First-principles data

formula; space group; case; theory; remark; result; measured
barium zirconium tin oxide (Ba₃ZrSn₂O₉); P4/mmm, no. 123; -; r2SCAN meta-GGA; -; bulk elastic modulus 160 GPa; -
Hf2TiVO8; Cm; +1.2% biaxial strain in the (001) plane; GGA-PBEsol; -; calculated band gap 0.58 eV; -
SnSi5C6; Cm; -; GGA-PBE; doubtful: it includes the strain energy of another functional's geometry; formation energy -0.02 eV/atom; -
tausonite (strontium titanium trioxide); -; -1.5% uniaxial strain along [001]; AM05; -; volume per atom 11.8 Å³ per atom; unstrained SrTiO3 (Pm-3m): volume 11.91 Å³/atom (diffraction)
zirconium oxide sulfide; P2₁3, no. 198; +2.25% biaxial strain in the (001) plane; r2SCAN meta-GGA; -; directionally averaged hole effective mass (harmonic mean) 0.675 m_0; -
yttrium lutetium oxide (Y₃LuO₆); R3, no. 146; on the lattice of Y3ScO6; GGA-PBEsol; -; calculated lowest direct bandgap 4.461 eV; -
ScYN2; P3m1; -; MS2; -; formation energy -1.74 eV/atom; -
Na4SeSO8; F222; -2.4% uniaxial strain along [100]; r2SCAN meta-GGA; -; volume per atom 13.0 Å³ per atom; -
sodium tin phosphide (NaSnP); P6₃mc, no. 186; -; GGA-PBE; -; "GH 18.02 GPa; aggregate Young's modulus Y (VRH) 45.10 GPa; single-crystal elastic constant C11 76.24 GPa; single-crystal elastic constant C12 17.44 GPa; single-crystal elastic constant C13 14.08 GPa"; -
ordered Mg₀.₅Zn₀.₅O; F-43m, no. 216; -; r2SCAN meta-GGA; doubtful: it includes the strain energy of another functional's geometry; energy relative to the ordered P-4m2 structure 1.492 meV/atom; -
hafnium tantalum nitride (HfTaN₂); R3m, no. 160; on the lattice of HfZrN2; GGA-PBEsol; -; "density of electronic states g(E) within roughly 0.2 eV on either side of the Fermi level 0.469 states/eV per atom; ⟨vF⟩ 4.792 10⁵ m/s; free-carrier plasma energy averaged over all directions 4.732 eV; in-plane Drude plasma frequency 4.541 eV; Drude plasma frequency for light polarized along c 5.092 eV; orientation-averaged ρλ product 12.16 10⁻¹⁶ Ω m²"; -
B2 RuTi; Pm-3m; -; GGA-PBE; -; "density of electronic states g(E) within roughly 0.2 eV on either side of the Fermi level 0.255 states/eV per atom; ⟨vF⟩ 7.031 10⁵ m/s"; -
Si₃CO₈; C2, no. 5; -; SevenNet-0 (machine-learned potential); -; bulk elastic modulus 30 GPa; -
Al8As7Sb; Pm; -; GFN1-xTB (tight binding); -; volume per atom 22.1 Å³ per atom; -
nickel molybdenum silicide (Ni₆MoSi₆); P6/mmm, no. 191; -; GGA-PBEsol; -; volume per atom 11.5 Å³ per atom; -
Li-Mg-Pb compound Li₂MgPb; Fm-3m, no. 225; -; revPBE; -; "density of electronic states g(E) within roughly 0.2 eV on either side of the Fermi level 0.287 states/eV per atom; ⟨vF⟩ 8.399 10⁵ m/s"; -
elpasolite AlLiNa₂H₆; -; -2% uniaxial strain along [110]; GGA-PBEsol; -; calculated band gap 2.47 eV; -
CsKAgInCl6; P4/nmm; -; PET-OMat-S (machine-learned potential); -; bulk elastic modulus 19 GPa; -
ScNb2VB4; Pm; -; vdW-DF-cx; -; density of electronic states g(E) within roughly 0.4 eV on either side of the Fermi level 0.458 states/eV per atom; -
tin ditelluride; Fd-3m, no. 227; -1.5% biaxial strain in the (001) plane; PET-MAD-S 1.6 (machine-learned potential); -; volume per atom 33.2 Å³ per atom; -
thallium molybdenum oxide (Tl₂MoO₆); P-31m, no. 162; -; WC; doubtful: it includes the strain energy of another functional's geometry; formation energy -1.13 eV/atom; -
WHfS4; P-3m1; -; PBE+D3(BJ); -; density of electronic states g(E) within roughly 0.4 eV on either side of the Fermi level 0.128 states/eV per atom; -
huntite-type Sc₃YB₄O₁₂; -; -; DFT-LDA; doubtful: it includes the strain energy of another functional's geometry; formation energy -3.38 eV/atom; -
NbSSe; -; ultrathin sheet, +1.5% biaxial strain in its plane; GGA-PBE; -; lowest q = 0 optical phonon frequency ν_opt (minus sign if imaginary) 147.5 cm⁻¹; -
Pb-Sn-Bi compound PbSnBi₂; P3m1, no. 156; +0.75% biaxial strain in the (0001) plane; GGA-PBE; doubtful; ⟨vF⟩ 5.604 10⁵ m/s; -
rhenium molybdenum tungsten oxide (ReMoWO₉); P3m1, no. 156; -; GGA-PBE; -; volume per atom 13.9 Å³ per atom; -
AlBN₂; P-4m2, no. 115; +3.6% shear strain between [100] and [001]; PET-MAD-S 1.6+D3(BJ) (machine-learned potential); -; "elastic strain energy 7.247 meV/atom; shear stress τ 8.034 GPa"; -
CdSO4; F-43m; at 1.5 GPa; HSE06@PBE; -; calculated lowest direct bandgap 5.569 eV; -
sodium manganese chloride (Na₆MnCl₈); Fm-3m, no. 225; -3% uniaxial strain along [110]; GGA-PBEsol; -; "theoretical density 2.317 g/cm^3; mean nearest-neighbour distance 2.651 Å; minimum first-shell coordination distance d_min of Mn 2.522 Å; distance from Mn to its farthest first-shell neighbor 2.526 Å; mean transverse strain ε_trans 0.835 %"; -
wurtzite zinc monosulfide; P6₃mc, no. 186; -; GGA-PBEsol; -; "theoretical density 4.198 g/cm^3; mean nearest-neighbour distance 2.321 Å; lattice constant a 3.785 Å; length of lattice vector c 6.212 Å; average S-site bond length (4 nearest neighbors) 2.322 Å"; density 4.09 g/cm³ (wurtzite 2H, X-ray density), a = 3.82, c = 6.25 Å (wurtzite)
ordered InSb₀.₅P₀.₅; P-4m2, no. 115; -; GGA-PBE; -; formation energy -0.13 eV/atom; -
CdGeSi₂O₇; C2, no. 5; on the lattice of CdSnSi2O7; r2SCAN meta-GGA; -; calculated lowest direct bandgap 2.398 eV; -